Compound; Space group; Case; Functional; Atomic volume [Å³/atom]; expt.
B2 nickel monosilicide; Pm-3m; -; PET-OMat-S (machine-learned potential); 11; NiSi (Pnma): volume 12.09 Å³/atom (diffraction)
ordered AlSb0.25As0.75; P-43m; +0.75% biaxial strain in the (001) plane; PET-OMAD-S+D3(BJ) (machine-learned potential); 24; -
KSrCO3F; P-6m2; -; PBEsol; 16; volume 16.07 Å³/atom (293 K, diffraction)
AuIn; P-3m1; -; MACE-MPA-0 (machine-learned potential); 24; -
L12 TiAl3; Pm-3m; -; PBEsol; 15; -
ordered Mg0.75Zn0.25F2; Immm; -; PBEsol; 11; -
Cd3SSeTe; Cm; Cm order with 57% unlike pairs; Stillinger-Weber (force field); 29; -
GeSSe; C2; -; LDA; 20; -
wurtzite indium monoantimonide; P6_3mc; -; PBE+D3(BJ); 35; InSb (F-43m): volume 33.98 Å³/atom (diffraction)
GeSi2O6; C222; -1.5% biaxial strain in the (001) plane; rigid-ion Morse (force field); 15; -
HfTa3C2N2; P3m1; -; PBE; 12; -
BiGaO3; C2/m; +0.8% uniaxial strain along [001]; PBE; 14; -
V3Nb3Si2; R32; -; PBEsol; 14; -
Cs2AuO4; I4/mmm; -; PBE; 20; -
GeSi5N8; Pm; -3% biaxial strain in the (001) plane; PBE; 11; -
Ta2O5; Cmmm; started as Cmmm; r²SCAN; 14; Ta2O5 (Pmmm): volume 12.73 Å³/atom (diffraction)